Pb5As3H (space group P6_3/mcm) / PBEsol / theoretical density 9.805 g/cc / mean nearest-neighbour (NN) spacing 2.912 Å / lattice constant a 8.802 Å / unit-cell parameter c 6.370 Å / d_avg (Pb site to first-shell neighbours) 3.234 Å
TaSbSe5 (space group I4mm) / PBEsol / theoretical density 3.701 g/cc / mean nearest-neighbour (NN) spacing 2.488 Å / lattice constant a 6.502 Å / unit-cell parameter c 14.80 Å / average distance from the Se site to its 2 nearest neighbors 2.626 Å
AuNiSn2 (space group P-3m1) / PBE / theoretical density 10.12 g/cc / mean nearest-neighbour (NN) spacing 2.667 Å / lattice constant a 4.172 Å / unit-cell parameter c 5.368 Å / average distance from the Au site to its 8 nearest neighbors 2.820 Å; vs measured: a = 4.124, c = 5.292 Å (single crystal, X-ray diffraction)
YScAlN3 (space group P3m1) / PBE / theoretical density 4.867 g/cc / mean nearest-neighbour (NN) spacing 2.229 Å / lattice constant a 3.207 Å / unit-cell parameter c 7.771 Å / average distance from the Al site to its 6 nearest neighbors 2.166 Å
GeO2 (space group P6322) / PBE / theoretical density 3.190 g/cc / mean nearest-neighbour (NN) spacing 1.750 Å / lattice constant a 5.207 Å / unit-cell parameter c 9.277 Å / average distance from the Ge site to its 4 nearest neighbors 1.757 Å; vs measured: GeO2 (phase not stated): density = 4.228 g/cm³ (given as specific gravity)
WSSe (space group P2/m) / rev-vdW-DF2 / theoretical density 8.474 g/cc / mean nearest-neighbour (NN) spacing 2.474 Å / lattice constant a 5.598 Å / b 3.235 Å / unit-cell parameter c 6.387 Å / lattice angle β of the conventional cell 92.21 °
Ca2As (space group I4/mmm) / PBE / theoretical density 3.098 g/cc / mean nearest-neighbour (NN) spacing 3.014 Å / lattice constant a 4.578 Å / unit-cell parameter c 15.86 Å / average distance from the As site to its 9 nearest neighbors 3.192 Å; vs measured: a = 4.63, c = 15.56 Å (tetragonal)
ordered PbSi0.5Ge0.5O4 (space group Pm) / PBE / theoretical density 7.641 g/cc / mean nearest-neighbour (NN) spacing 1.944 Å / lattice constant a 4.618 Å / b 3.112 Å / unit-cell parameter c 9.725 Å / lattice angle β of the conventional cell 90.52 °